Computed values

formula	symmetry	case	theory	remark	result
tetragonal NiZn	-	pH: 7	a Pourbaix diagram (r2SCAN, with tabulated energies of ions and oxides)	-	ΔG_pbx (pH 7, 0 V) 0.27 eV/atom; mole fraction of constituent elements other than O and H leached or evolved as gas at 0 V, pH 7 50 %; PBR based on oxygen-containing solid products (pH 7, 0 V) 0.0
Li3Nd3W2O12	Ia-3d	-	DFT-r2SCAN	4f moments left out	voltage to remove the most loosely bound lithium atom 5.51 V; decrease in cell volume on removing the least strongly bound Li atom -2.8 Å^3; binding energy of the most weakly bound Li atom 5.51 eV; ΔM_tot of the cell on removal of one Li atom 1 μ_B
TiW2	P-3m1	-	DFT-r2SCAN	the magnetic order is undecided	maximum local magnetic moment 0.31 μ_B; magnetization 0.00 T; absolute value of the spin polarization at EF 0.00 %; FM stabilisation energy against the most favourable competing order -1 meV per magnetic atom
AlGeSe3	R-3	-	r2SCAN+D4	-	magnetic moment 0.00 μB per atom
Ti4NiSi	P4/mcc	-	DFT-r2SCAN	-	maximum local magnetic moment 0.46 μ_B; magnetization 0.00 T; absolute value of the spin polarization at EF 0.00 %; FM stabilisation energy against the most favourable competing order -9 meV per magnetic atom
Ag3SbS4	Pmn2_1	-	DFT-r2SCAN	-	lowest formation energy of an AB + BA antisite defect pair 2.59 eV
CaPbI4	C2/m	-	HSE06+D3	-	calculated band gap Eg 3.33 eV
ScAg2Sn	P4/mmm	(221) surface	DFT-r2SCAN	-	vacuum work function 4.07 eV
Mg2ZnS3	Cc	Li dopant on a Mg site	r2SCAN, against HSE06's band edges	-	depth of the deepest CTL from the closest band edge 0.98 eV; acceptor transition level relative to the valence band maximum 0.98 eV
Na3SiTe3	P2_1/c	-	DFT-HSE06	-	calculated band gap Eg 2.72 eV
SiTe3	P21/c	-	DD-RSH-CAM with spin-orbit coupling	-	calculated band gap Eg 2.00 eV
K2Zn5As4	Cmcm	-	r2SCAN+rVV10	-	elongation of the equilibrium morphology 1.034; flatness of the Wulff construction 1.1; weighted surface energy of the Wulff shape 0.61 J/m²; energy of formation for a particle 5 nanometres in size -0.340 eV/atom; sphericity of the Wulff shape 0.95